| Compound | Symmetry | System | Functional | Remark | Result | lab value |
|---|---|---|---|---|---|---|
| orthorhombic Ca2Pt2Cd | Immm | - | r²SCAN | - | formation energy -0.9 eV per atom | - |
| monoclinic PbHfO4 | Pc | - | HSE | - | calculated least direct gap 2.85 eV | - |
| calcite CaCO3 | R-3c | - | r²SCAN+rVV10 | - | hole self-trapping energy 0.89 eV; depth of the self-trapped hole's level 2.07 eV | - |
| Al-on-Al(100) growth (substrate temperature 230 K, deposition rate 100 ML/s) | - | - | PBE barriers and bonds in kinetic Monte Carlo | - | log10 of the islands per cm² 13.44; seed left bare at 1 ML 15.1 % | - |
| orthorhombic BaZn2As2 | - | - | HSE | - | calculated least direct gap 0.78 eV | - |
| cubic Rb2LiScCl6 | Fm-3m | - | r²SCAN+rVV10 | - | formation energy -2.4 eV per atom | - |
| monoclinic TlBiP2S6 | P21 | - | HSE06+D3 | - | volume 24 Å³ per atom | volume = 23.81 Å³/atom (273 K, diffraction) |
| orthorhombic Mg2NbN3 | Immm | - | r²SCAN | - | net magnetic moment 0.0 μB per atom | - |
| F–Si–O–Si(O)–OH dimers | - | - | GGA-PBE | - | strain and crowding energy 0.31 eV per dimer | - |
| cubic NiSe2(100) surface | Fd-3m | non-spin-polarized | r²SCAN+rVV10 | - | surface energy 0.6 J/m² | - |
| LaGa2 | P6/mmm | - | r²SCAN | - | density 6.44 g/cm³; energy above competing phases -73 meV/atom; cohesive energy 4.02 eV/atom; states at Fermi level 0.45 per eV per atom | - |
| T2-Mo5SiB2(110) surface | - | - | r²SCAN+rVV10 | - | surface energy 3.4 J/m² | - |
| CCH\|Si2\|H at +2.1% strain with 4×10¹² holes per cm² | - | - | Our DFT code (LDA, charged gate) | - | Stark shift of the gap 20 meV; capacitance-equivalent thickness 2.05 nm | - |
| Si: silicon with 1 F and 2 Si added, structure 3dae2d | - | - | r²SCAN | - | energy from the start -1.80 eV | - |
| tetragonal LaBi2O4I | P4/mmm | gap: HSE06, wavelength: 589, thickness: 500 | r²SCAN+D4 with independent particles and HSE06's gap, at 589 nm | - | refractive index at 589 nm, if that lies below the direct gap 2.60; birefringence at 589 nm, if that lies below the direct gap 0.220 | - |
| CaAgSi | Pnma | - | r²SCAN | - | formation energy -0.4 eV per atom | - |
| HoPdCu4 | Cmmm | interstitial H | r²SCAN | 4f moments left out | binding energy of one added H atom -0.03 eV; volume that one added H atom takes up 2.4 Å³; change of the cell's net moment with one H atom added 0.00 μB | - |
| RaYbSbH | P4/nmm | - | r²SCAN+rVV10 | - | formation energy -1.0 eV per atom | - |
| tetragonal AcAgSi(110) surface | I41md | - | r²SCAN | - | surface energy 1.0 J/m² | - |
| CH2-bridged dimer Cl-Si(O)-CH2-Si-F (strain = +1%) | - | - | VASP (PBE, half hole) | - | Si 2p shift of the right atom 1.29 eV | - |
| 4H-SiC:Al,Ge ([Al] = 10^19.6 cm⁻³, [Ge] = 10^19.8 cm⁻³, growth temperature 1525 °C, anion share 1) | - | - | VASP (PBEsol) | - | log10 of the holes per cm³ 18.86; acceptor level 0.160 eV; supersaturation -0.107 eV | - |
| kalsilite (KAlSiO4) | P63 | - | r²SCAN | - | net magnetic moment 0.0 μB per atom | - |
| threefold oxygen vacancy next to the dopant in Ti-doped HfO2 at Δμ(O) = −1.6 eV | - | - | Our DFT code (r²SCAN, Freysoldt) | Fermi level 2 eV below the conduction edge | formation energy 4.06 eV | - |
| LiAlSiO4 | Imma | - | r²SCAN | - | bulk modulus 183 GPa | - |
| tetragonal SrBeS2 | I-42d | - | r²SCAN | - | volume 20 Å³ per atom | - |
| tetragonal LuOI | P4/nmm | - | r²SCAN+D4 | - | density 7.67 g/cm³; energy above competing phases -80 meV/atom | - |
| Mg-doped AlSb (10^19.5 cm⁻³) grown at 900 °C with an anion share of 1 | - | - | Our DFT code (r²SCAN) | - | log10 of the holes per cm³ 19.50; log10 of the compensating charge per cm³ 17.18; supersaturation -0.319 eV | - |
| orthorhombic LaNiGa2 | Cmmm | - | r²SCAN | - | net magnetic moment 0.0 μB per atom | - |
| tetragonal YBiO4 | P4/nbm | - | r²SCAN+rVV10 | - | calculated band gap 1.3 eV | - |
| tetragonal Rb2LiPS4 | P42/nnm | - | r²SCAN+rVV10 | - | calculated least direct gap 2.03 eV | - |
| fluorite-type PtGa2(111) surface | - | - | PET-MAD (on structures that it relaxed, not DFT) | - | barrier to splitting gaseous H2 by a learned potential, which relaxed the structures 0.73 eV | - |
| orthorhombic Nd3CuAl5 | Amm2 | non-spin-polarized | r²SCAN | - | volume 23 Å³ per atom | - |